compound  symmetry  system  functional  result  measured
Ba5Mg  Cmmm  -  HSE06 hybrid DFT  average DOS within approximately ±0.2 eV of the Fermi level 1.108 states/eV per atom; G$_{H}$ 5.89 GPa; Hill-averaged Young's modulus 14.58 GPa; ΔE relative to C2/m 31.48 meV per atom; Poisson's ratio from the Hill-averaged bulk and shear moduli 0.238; isotropic aggregate V$_{P}$ 2.236 km/s  -
Al$_{5}$Zn$_{3}$Sr$_{2}$  P$\bar{4}$m2, No. 115  -1.5% biaxial strain in the (110) plane  r2SCAN meta-GGA  strain component in the direction normal to (110) 1.187 %  -
AlBAs$_{2}$  R3m, No. 160  -  DFT (PBEsol)  volume 18 Å^3/atom  -
Ge$_{2}$Bi$_{2}$Te$_{5}$  P1, No. 1  P1 order with 44% unlike pairs  DFT (PBEsol)  formation energy -0.1 eV atom⁻¹  Ge2Bi2Te5 (P-3m1): formation enthalpy -210 kJ/mol, or -0.2418 eV/atom (powder, 298 K, EMF of concentration cells)